GW (G₀W₀@PBE) gives fluorite-type magnesium fluoride a calculated direct band gap of 11.17 eV. Experimentally, MgF2 (P42/mnm) has a band gap of 12.4 eV (reflectance). HSE06@PBE predicts that magnesium metasilicate ilmenite has a calculated E_gap of 7.67 eV. Measurements on MgSiO3 (enstatite, Pbca) find a band gap of 8.8 eV (300 K, normal-incidence specular reflectance).